First-principles data

r2SCAN meta-GGA predicts that wurtzite-stannite Cu2ZnGeS4 has a formation energy per atom of -0.56 eV/atom. r2SCAN meta-GGA predicts that Al2Te3 [Cc, monoclinic] has a modulus of rigidity of 18 GPa and a tensile modulus of 43 GPa. r2SCAN+rVV10 gives Cs2SnSe3 [C2/m] a net magnetization of 0.00 Bohr magnetons per atom. r2SCANh gives Be2Si2AsP3 [C2, monoclinic] a calculated direct band gap of 1.87 eV, a calculated band gap with SOC of 1.71 eV, a density of 2.93 g/cc and a decomposition energy ΔEd (compound minus competing phases) of 4 meV atom⁻¹. r2SCAN meta-GGA gives the (113) surface of Mg2CoAl8 [P4/mmm] (no spin) a work function of 4.09 eV. r2SCAN meta-GGA predicts that Te2SeO7 [Pmn21, orthorhombic] has a cell volume per atom of 15.7 Å³ per atom. HSE06 hybrid DFT gives Cd3Se2S [Cmc21, orthorhombic] a calculated energy band gap of 1.78 eV. r2SCAN, for the best-conducting or the mean polarisation gives Bi2Ga2Te5 [P-3m1, trigonal] (remark: above a zero of ε1 at 0.72 eV that is too damped to count) a lowest plasmon energy (best-conducting or mean polarization) of 16.43 eV. HSE06 hybrid DFT gives Nb3TeI7 [P3m1, trigonal] a calculated energy band gap of 1.17 eV. Boltzmann equation in PET-MAD, on a structure that the potential relaxed and DFT didn't gives YNiAl4 [Cmcm, orthorhombic] (temperature: 300) an average phonon linewidth-to-frequency ratio at 300 K from the Boltzmann transport equation with a machine-learned interatomic potential of 0.99 %, a fractional contribution of the wave-like channel to κph at T = 300 K from the BTE using a machine-learning potential (MLP) of 3.24 %, a τ_4ph⁻¹/τ_tot⁻¹ for heat-carrying phonons at T = 300 K (machine-learned potential, Boltzmann equation) of 5.0 % and a phonon mean free path at 50% cumulative lattice thermal conductivity at 300 K (BTE, machine-learning potential) of 31.9 nm. r2SCAN meta-GGA predicts that B2 NiSi has a cell volume per atom of 11.0 Å³ per atom. In experiments on NiSi (Pnma), the volume is 12.10 Å³/atom (diffraction). harmonic phonons (r2SCAN+rVV10, with PBEsol+U's Born charges) gives Bi6NpO12 [R-3, rhombohedral] a min ω_opt(Γ) (r2SCAN, < 0 if imaginary) of 60 cm-1, a largest vibrational wavenumber at the Brillouin-zone centre (r2SCAN, LO shift omitted) of 711 cm-1, a lowest wavenumber of the cell-doubling phonons calculated with r2SCAN (negative if imaginary) of 37 cm-1, a frequency of the most unstable phonon mode from r2SCAN (negative, or 0 if all modes are stable) of 0 cm-1, a maximum phonon energy ħω_max (r²SCAN) of 717 cm-1 and a ⟨ωph⟩ (r2SCAN) of 257 cm-1. r2SCAN meta-GGA predicts that CaWN3 [C2/m, monoclinic] has a conduction-band density of states effective mass of 1.75 m_0, a hole density-of-states effective mass of 2.88 m_0, a smallest splitting between the lowest and next conduction bands near the conduction band minimum of 1.51 eV, an electron effective mass in the lightest direction of 0.61 m_0, a heaviest principal electron mass of 8.50 m_0 and a magnitude of the exchange splitting of the conduction band edge of 0.00 eV. r2SCAN meta-GGA gives the (100) surface of Zr8O3N2 [C2/m] a surface energy σ of 1.65 J m⁻². phonons alone in r2SCAN, at 300 K gives Zr3Ge2 [P4/mbm, tetragonal] a conduction-electron mean free path at 300 K calculated with r2SCAN plus any correction for spin-orbit interaction of 4.1 nm and a phonon-limited electrical resistivity at 300 K of 40.47 μΩ·cm. HSE06 hybrid DFT gives ordered Mg0.8Cd0.2Se [I-4, tetragonal] a calculated direct band gap of 3.20 eV.